Calculated properties

As measured, Au (phase not stated) has a band gap of 0 eV (a metal, no gap).
Q: What does TPSS give for bcc Au?
A: The calculated energy gap is 0.00 eV.

Q: What does LDA (VWN) give for PbGe₃STeSe₂ (Pm) (remark: doubtful: the gap is so narrow that the bands may be crossed or inverted)?
A: The calculated energy gap is 0.12 eV.

Task: estimate the GW (G0W0@PBE) result for BaSrHfTiO6 (Pmm2).
Answer: calculated energy gap 4.29 eV

When bulk SiO2 (P42/mnm) is measured, the optical gap is 8.75 eV (single crystal, 290 K, optical absorption threshold).
Task: estimate the HSE06 hybrid DFT result for the (0 0 1) face of stishovite (SiO₂) (P4₂/mnm) (6.7 Å film).
Answer: calculated energy gap 4.34 eV

Q: What does DFT (PBEsol) give for RuRhGa₂ (Fm3̄m)?
A: The calculated energy gap is 0.00 eV.

Measurements on bulk SiC (hexagonal, P63mc) find a band gap of 3.26 eV.
Task: estimate the rev-vdW-DF2 result for the SiC (112̄0) surface (R3̄m) (7.7 Å film).
Answer: calculated energy gap 0.00 eV

Experiment gives Al0.25Ga0.75N (alloy, amorphous) an optical gap of 4.1 eV (film, from transmission cutoff near 300 nm, UV-visible transmission).
Task: estimate the DFT (PBE) result for AlGa₃N₄ (P4̄3m).
Answer: calculated energy gap 2.36 eV

In the lab, GaSe (P-6m2) shows a band gap of 2.1 eV (layered bulk, photoluminescence).
Q: What does GLLB-SC give for epsilon-GaSe?
A: The calculated energy gap is 1.50 eV.

Task: estimate the HSE06@PBE result for a sheet of Bi3SbTe6 (Pm) (1 layer).
Answer: calculated energy gap 1.36 eV

Q: What does HSE06@PBE give for BaSr₃Al₂Nb₂O₁₂ (I4mm)?
A: The calculated energy gap is 2.51 eV.

Task: estimate the DFT (PBE) result for the HfZrO₄ (1 1 0) surface (I4₁/a) (7.1 Å film).
Answer: calculated energy gap 3.65 eV

Task: estimate the DFT-LDA result for the Ni₂PI (0 1 0) surface (Cm) (7.4 Å film).
Answer: calculated energy gap 0.00 eV